Calculated properties

Calculations on the Co-Ta-Al compound Co2TaAl [No. 225] with GGA-PBE yield a volume of 13 Å³ per atom.
With GGA-PBE, we obtain for EuPt4B (europium platinum boride) [No. 191] a largest atomic moment of 6.62 μB, a magnetisation of 0.77 T, a size of the spin polarisation at Fermi level of 68 % and a lead of parallel spins over the best other order of 2 meV per magnetic atom.
Calculations on NaInS2 (sodium indium sulfide) [No. 166] with r2SCANh yield a calculated band gap of 2.9 eV. In experiments on it, the band gap is 2.3 eV.
Calculations on C4CuN3 [No. 167] with r²SCAN yield a calculated band gap of 2.0 eV.
With GGA-PBE, we obtain for BaF2 (barium fluoride) [No. 63] a calculated least direct gap of 6.04 eV. When BaF2 (fluorite, Fm-3m) is measured, the smallest direct gap is 11.0 eV (single crystal, Γ15-Γ1 interband transition, above exciton peak, reflection spectra).
Calculations on LuYAl2O6 (lutetium yttrium aluminum oxide) [No. 31] with r²SCAN yield a magnetic moment of 0.0 μB per atom.
Calculations on the Mn-Be compound MnBe2 [No. 227] (no spin) with r²SCAN yield a density of 4.91 g/cm³, a cohesive energy of 3.70 eV/atom and a states at Fermi level of 0.75 per eV per atom. In the lab, MnBe2 (P63/mmc) shows a density of 4.494 g/cm³ (X-ray density).
Calculations on TlInS2 [I-4m2] with r²SCAN yield a density of 6.04 g/cm³, an energy above competing phases of 32 meV/atom and a cohesive energy of 3.26 eV/atom.
Calculations on As2O3 [No. 13] with r2SCAN+D4 yield a formation energy of -1.0 eV per atom. In the lab, As2O3 (phase not stated) shows a formation enthalpy of -1.361 eV/atom.
Calculations on Na3YbF6 [P-31c] with r²SCAN yield a largest atomic moment of 0.96 μB, a magnetisation of 0.08 T and a lead of parallel spins over the best other order of 0.0 meV per magnetic atom.
Calculations on PaXeF9 [P1] with r2SCAN+D4 yield a volume of 16 Å³ per atom.
Calculations on Cs2CuBeF6 (cesium copper beryllium fluoride) [No. 11] with r²SCAN yield a calculated band gap of 1.5 eV.
With r²SCAN, we obtain for RaSrTh2O6 (radium strontium thorium oxide) [No. 11] a magnetic moment of 0.0 μB per atom.
Calculations on Na2O3Te [No. 144] with GGA-PBE yield a volume of 16 Å³ per atom. Measurements on Na2O3Te (P21/c) find a volume of 14.67 Å³/atom (diffraction).
Calculations on Sr2Ni2O5 (strontium nickel oxide) [No. 46] with r²SCAN yield a formation energy of -1.9 eV per atom.
Calculations on Cs2HgPdF6 [Fm-3m] with HSE yield a volume of 18 Å³ per atom.